DFT results

1. TiAl in Pnma: rSCAN (remark: doubtful: it includes the strain energy of another functional's geometry) heat of formation -0.43 eV per atom; vs measured: TiAl (P4/mmm): formation enthalpy -80.2 kJ/mol
2. tetragonal ordered Zr0.5Ti0.5PtSi in P-4m2, No. 115: sX-LDA calculated minimum direct band gap 1.168 eV, m_h* (harmonic average over directions) 0.605 mₑ
3. Rh3Zn in Pmmm: SevenNet-0 (machine-learned potential) volume per atom 14.3 A^3/atom
4. tetragonal Al2Ni5Co in I4/mmm, No. 139: r2SCAN+rVV10 net magnetization 0.37 μB/atom
5. rhombohedral ordered PbSe0.5Te0.5 in R-3m, No. 166, ε_biax = +1.5% in the (0001) plane: optB88-vdW calculated minimum direct band gap 0.701 eV; vs measured: unstrained PbSe0.5Te0.5 (alloy, Fm-3m): band gap 0.3 eV (300 K, optical gap)
6. Hf3ZrIr4As4 in P-43m: PBEsol heat of formation -0.88 eV per atom
7. Rb2NaGaI4 in P2/m, at 4 GPa: PBEsol volume per atom 33.7 A^3/atom
8. CsCl-type ruthenium monosilicide in Pm-3m, No. 221, uniaxial [111] strain of -1.2%: TASK calculated VBM–CBM gap 0.00 eV; vs measured: unstrained RuSi (P213): band gap 0.26 eV (electrical transport)